Calculated properties

SnGe₂Te₃ (No. 164), +2% biaxial strain in the (0001) plane, other dimensions held / WC / calculated minimum direct energy gap 0.205 eV
β-SbO2 (C2/c) / PET-OMat-S+D3(BJ) (machine-learned potential) / volume 12.9 Å³ per atom [experimental value: volume 12.66 Å³/atom (diffraction)]
Pb2TiSnO6 (R3m) / MACE-MPA-0 (machine-learned potential) / volume 13.5 Å³ per atom
ordered Cd₀.₅Zn₀.₅Se (No. 160) / DFT-PBEsol / volumetric mass density 5.523 g/cm3 / average nearest-neighbor distance 2.491 Å / a-axis lattice constant 4.135 Å / cell length c 20.46 Å / shortest Cd–X distance (X any atom) 2.599 Å
Zr₂Si₃C₅ (No. 156) / DFT-PBEsol (remark: doubtful) / electron band mass 1.76 m_0
ZrNbN2 (P4/mmm), +1.2% biaxial strain in the (001) plane / PW91 / average DOS within approximately ±0.2 eV of the Fermi level 0.472 states/eV per atom / ⟨σ∥⟩ (tension positive) 6.970 GPa
MgIn₂Si₂ (No. 99) / DFT-PBE / average DOS within approximately ±0.2 eV of the Fermi level 0.332 states/eV per atom
Au₂AlGaSe₂Te₂, 2D sheet / DFT-PBEsol / direction-averaged hole mass mh (harmonic mean) 0.318 m_0
YInAlN₃ (No. 44), at 4 GPa / DFT (r2SCAN) / a-axis lattice constant 3.170 Å / b 4.653 Å / cell length c 9.544 Å / volumetric mass density 6.433 g/cm3 / average nearest-neighbor distance 2.165 Å / distance from nitrogen to the closest atom in its first coordination shell 2.095 Å
ScLaLuAlO₆ (No. 146) / DFT (LDA) (remark: doubtful) / direction-averaged hole mass mh (harmonic mean) 1.156 m_0
YBiIn₂O₆ (No. 164) / DFT-PBEsol / formation energy per atom -2.04 eV/atom
MoReSe₄ (No. 8) / rev-vdW-DF2 / volume 20.3 Å³ per atom